Computed values

Rb$_2$LiCrI$_6$, film, in (10$\bar{1}$0) orientation,, about 14 Å thick (on the ordered crystal's own axes), with Cl for the outermost I / SOGGA / electron affinity χ: 3.8 eV
rhombohedral CuAlF$_6$ (11$\bar{2}$0) surface (#148), 9.7 Å film / DFT-r2SCAN / total magnetic moment per atom: 0.1 μB/atom
rhombohedral SrPdNiZn (#160) / DFT-PBEsol / ΔH$_f$: -0.3 eV atom⁻¹
tetragonal Y$_2$Zn$_2$In (#127), neutral C in an interstitial position, 30-atom cell, from the pure elements / PET-MAD-S 1.6 (machine-learned potential) / defect formation enthalpy ΔH$_f$: 0.7 eV
tetragonal YNi$_4$As$_2$ (#136), neutral Ni-on-As antisite, 28-atom cell, from the pure elements / r2SCAN+rVV10 (remark: doubtful: it includes the strain energy of another functional's geometry) / defect formation enthalpy ΔH$_f$: 2.3 eV
trigonal ScCuSe$_2$ (#156), substitutional Sb impurity at the Se site (3-fold site), 1 in 18 / DFT-r2SCAN / lattice parameter a: 3.942 Å / length of lattice vector c: 6.285 Å / ⟨d⟩ from the doped site to its 3 NNs: 2.489 Å / relative change in volume per atom: 1.145 %
monoclinic Mg$_2$V$_2$O$_7$ (#15), neutral O monovacancy (site 1 of 4), 44-atom cell / PBEsol+DMFT / maximum PM-phase persistent d-shell moment: 0.000 Bohr magnetons / largest instantaneous d-electron local moment: 1.496 Bohr magnetons
hexagonal SiO$_2$ (#182), substitutional Au impurity at the Si site, 1 in 12 / DFT-PBEsol / ΔE$_{sub}$: 12.8 eV
monoclinic Ag$_2$HgSnS$_3$Te (#8) / SG4 / mean atomic volume: 26 A^3/atom
cubic Cs$_2$RbFeF$_6$ (#225) / DFT-r2SCAN / total magnetic moment per atom: 0.5 μB/atom
RuRh4Al5 (P4/mmm) / PET-MAD-S 1.6 (machine-learned potential) / lowest zone-center optical phonon frequency (negative if imaginary): 78.98 cm⁻¹
hexagonal SrPt$_3$Si$_2$ (#194) / DFT-r2SCAN / density of electronic states g(E) within roughly 0.4 eV on either side of the Fermi level: 0.347 states/eV per atom
tetragonal CePdAl$_3$ (100) surface (#107), 8.5 Å film / DFT-PBEsol / calculated E$_{gap}$: 0.0 eV [observed: bulk CePdAl3 (alloy, I4mm): band gap 0 eV (metallic, no gap)]
MnFe2 (Fmmm), (001) surface, 11.9 Å film / WC (remark: doubtful: it includes the strain energy of another functional's geometry) / γ$_{surf}$: 2.9 J m⁻²
orthorhombic TiMoPd$_6$ (#25), neutral Pd monovacancy (site 4 of 4), 32-atom cell, from the pure elements / DFT-HSE06 (remark: doubtful: it includes the strain energy of another functional's geometry) / defect formation enthalpy ΔH$_f$: 2.3 eV
monoclinic Mg$_2$Au$_9$ (001) surface (#12), 12.4 Å film / DFT-r2SCAN / nearest-neighbor distance averaged over all atoms: 2.813 Å / slab thickness between the outermost nuclei: 11.54 Å / shortest interatomic distance: 2.731 Å
cubic CuGaGe (110) surface (#216), 8.2 Å film / DFT-HSE06 / density of electronic states g(E) within roughly 0.2 eV on either side of the Fermi level: 0.226 states/eV per atom
tetragonal Nb$_2$PdSi$_2$ (101) surface (#127), 12.7 Å film / HISS (remark: doubtful: it includes the strain energy of another functional's geometry) / γ$_{surf}$: 2.5 J m⁻²
rhombohedral FePd$_2$Al$_4$ (#166) / LAK / density of electronic states g(E) within roughly 0.4 eV on either side of the Fermi level: 0.396 states/eV per atom
Ca2AuO2Br (R-3m), (11-20) surface, 9.4 Å film / DFT-HSE06 / γ$_{surf}$: 0.7 J m⁻²
tetragonal Hf$_2$RhAu$_3$ (#99) / DFT-PBEsol / density of electronic states g(E) within roughly 0.2 eV on either side of the Fermi level: 0.459 states/eV per atom
monoclinic ordered MoS$_{1.25}$Te$_{0.75}$ (#6), neutral Mo-on-Te antisite (site 1 of 3), 24-atom cell / r2SCAN+D3(BJ)-ATM / net μ$_{spin}$ per cell: 2 Bohr magnetons / maximum site-projected spin moment: 1.828 Bohr magnetons
monoclinic AgTl$_2$CrCl$_6$ (#12) / DFT-PBEsol / total magnetic moment per atom: 0.3 μB/atom
trigonal TiPt$_4$Se$_5$Te$_5$ (#156), neutral Te monovacancy (site 3 of 5), 45-atom cell, from the pure elements / rVV10 / defect formation enthalpy ΔH$_f$: 1.4 eV
monoclinic MnCoPt$_2$Ni$_2$ (001) surface (#10), 12.7 Å film / DFT (LDA) / total magnetic moment per atom: 1.2 μB/atom
Sn4GeSSe9 (Cm) / r2SCAN+D3(BJ) / lattice parameter a: 23.11 Å / b-axis length: 3.769 Å / length of lattice vector c: 9.000 Å / crystal density: 5.639 g/cm³ / nearest-neighbor distance averaged over all atoms: 2.635 Å / conventional-cell β: 104.2 degrees
TaReSi (P31m) / optB86b-vdW / density of electronic states g(E) within roughly 0.4 eV on either side of the Fermi level: 0.578 states/eV per atom
Cr3C2 (Cmcm), (110) surface, 8.0 Å film / DFT-PBEsol / γ$_{surf}$: 3.4 J m⁻²
tetragonal TaCo$_4$Al$_3$ (#139) / DFT-r2SCAN / density of electronic states g(E) within roughly 0.4 eV on either side of the Fermi level: 0.339 states/eV per atom / spin polarisation in the vicinity of the Fermi level: 41.40 % / maximum site-projected spin moment: 0.767 Bohr magnetons
CaAl2Te4 (P4/nbm), (100) surface, 4.0 Å film / DFT-HSE06 / calculated E$_{gap}$: 2.8 eV
RaMg2S3 (Immm), (010) surface, 13.0 Å film / HISS / calculated E$_{gap}$: 3.5 eV
orthorhombic VNiSi (010) surface (#62), 7.0 Å film / PBEsol+DMFT / maximum PM-phase persistent d-shell moment: 1.556 Bohr magnetons / largest instantaneous d-electron local moment: 2.431 Bohr magnetons / quasiparticle mass enhancement factor m*/m$_b$: 2.134